Simulation summary

With DFT (LDA), we obtain for InAl2PAs2 in I-4m2 (+0.75% biaxial strain in the (001) plane) a mean atomic volume of 23.3 Å³ per atom.
Calculations on In2AlN2As in I-4m2 with DFT (r2SCAN) yield a mean atomic volume of 16.9 Å³ per atom.
Calculations on defect chalcopyrite zinc aluminum telluride with DFT (LDA) yield a mean atomic volume of 28.8 Å³ per atom.
Calculations on SrCd3O4 in Pm-3m with DFT (PBEsol) yield a mean atomic volume of 14.0 Å³ per atom.
Measurements on PbS (Fm-3m) at ambient pressure find a volume of 25.98 Å³/atom (200 K, diffraction). With LAK, we obtain for galena (PbS) in Fm-3m (at 4.5 GPa) a mean atomic volume of 26.1 Å³ per atom.
Calculations on N1 Sc2 Se1 in P4/mmm, tetragonal with DFT (r2SCAN) (remark: doubtful: it includes the strain energy of another functional's geometry) yield an enthalpy of mixing ΔH_mix from the Fm3̄m end members ScSe and ScN of 537.4 meV per atom.
Calculations on CuAu-ordered Ga₀.₅Al₀.₅N with DFT (LDA) yield an orientationally averaged effective hole mass (harmonic average) of 0.537 m_e.
With DFT (LDA), we obtain for Cu1 La1 Si1 in P6₃/mmc, hexagonal (remark: doubtful) a density of electronic states g(E) within roughly 0.2 eV on either side of the Fermi level of 0.469 states/eV per atom.
When BaZn (Pm-3m) is measured, a = 4.09 Å (CsCl type). With DFT (PBEsol), we obtain for BaZn in Pm-3m a calculated density of 5.298 g/cm^3, a mean distance to the closest neighbouring atom of 3.456 angstrom, a lattice parameter a of 3.990 angstrom and an average Zn-site bond length (8 nearest neighbors) of 3.456 angstrom.
In experiments on SnO2 (P42/mnm), the volume is 11.92 Å³/atom (diffraction). With DFT (LDA), we obtain for anatase-type SnO2 in I41/amd a mean atomic volume of 13.3 Å³ per atom.
With revPBE, we obtain for B6 Mo2 V1 in R3̄m, rhombohedral a calculated VBM–CBM gap of 0.00 eV.
Calculations on Ga1 N3 Sc1 Y1 in P3m1, trigonal with DFT (LDA) yield an orientationally averaged effective hole mass (harmonic average) of 0.621 m_e.
Measurements on unstrained Ag (Fm-3m) find a resistivity of 1.61 μΩ cm (bulk). With DFT (PBEsol), we obtain for fcc elemental silver (under biaxial strain of +1.5% in the (001) plane, other dimensions fixed) an electron-phonon resistivity at 300 K of 1.8 μΩ·cm.
Experiment gives Al (Fm-3m) a plasma energy of 14.76 eV (Drude fit to measurements, epsilon infinity taken as 1) and a product of resistivity and mean free path of 7.6 10⁻¹⁶ Ω m² (single crystal, by Fuchs' model, residual resistivity against thickness). With PBE+D3(BJ), we obtain for face-centered cubic aluminum a density of electronic states g(E) within roughly 0.2 eV on either side of the Fermi level of 0.397 states/eV per atom, an average vF of 14.26 10⁵ m/s, a direction-averaged Drude plasma frequency of 12.36 eV and a (ρλ)_avg over directions of 5.122 10⁻¹⁶ Ω m².
Calculations on Hf2 Ni1 in I4/mcm, tetragonal with DFT (PBE) yield an enthalpy of formation of -0.34 eV per atom.
Calculations on C1 Hf2 N2 Ti1 in P3m1, trigonal with DFT (PBEsol) yield a basal-plane ρe-ph at 300 K of 15.54 μΩ·cm, a phonon-limited resistivity along the c axis at 300 K of 20.87 μΩ·cm and an electronic mean free path at T = 300 K of 6.023 nm.